## Zr6ON2 (space group Pnnm)
r2SCAN results
formation energy: -1.6 eV per atom

## TiBa$_{3}$O$_{5}$ (space group I4/mcm, no. 140)
r²SCAN+rVV10 results
volume: 17 Å³ per atom

## SrAg6O4 (space group Pnna), (111) surface
r2SCAN results
surface energy: 0.8 J/m²

## IrNi$_{3}$Y$_{4}$ (space group Pmm2, no. 25)
r2SCAN results
formation energy: -0.5 eV per atom

## YTa3N6 (space group P21/m), (10-3) surface
r2SCAN results
surface energy: 1.1 J/m²

## CuRhLa (space group Imma, no. 74)
revTPSS results
magnetic moment: 0.0 μB per atom

## LiMgPdSn-type CoFeVSi(110) slab
r2SCAN results
adsorption energy of O by r2SCAN: -1.806 eV

## CrB-type niobium monoboride(010) slab
the study of adsorption in BEEF-vdW (on RPBE's structures) results
spread of the adsorption energy of H over BEEF-vdW's ensemble: 0.09 eV
spread of the adsorption energy of CO over BEEF-vdW's ensemble: 0.28 eV
spread of the adsorption energy of H less that of CO over BEEF-vdW's ensemble: 0.28 eV

## Pd$_{5}$MnSi(100) slab (space group P4/mmm, no. 123)
r2SCAN results
surface energy: 1.6 J/m²

## Bi$_{3}$Ba$_{4}$ (space group I-43d, no. 220)
r2SCAN results
volume: 43 Å³ per atom
observed: volume = 41.94 Å³/atom (diffraction)

## GeAsTe$_{3}$ (space group P2$_{1}$/m, no. 11)
HSE06 results
calculated band gap: 0.0 eV

## huanzalaite (magnesium tungstate)
r2SCAN results
depth of the self-trapped electron's level: 1.25 eV
electron self-trapping energy: 0.39 eV
self-trapping energy of an electron on a metal or metalloid: 0.39 eV

## Sc$_{2}$CaTe$_{4}$ (space group C2/m, no. 12)
r²SCAN+rVV10 results
density: 4.81 g/cm³
energy above competing phases: 16 meV/atom
cohesive energy: 4.52 eV/atom

## fcc palladium, spin polarization neglected
r²SCAN+rVV10 results
formation energy: 0.0 eV per atom

## Zr$_{3}$BN (space group Cmcm, no. 63)
RPBE results
adsorption energy of H by RPBE: -1.177 eV

## SnK$_{2}$Se$_{3}$ (space group P-1, no. 2)
HSE06 results
volume: 35 Å³ per atom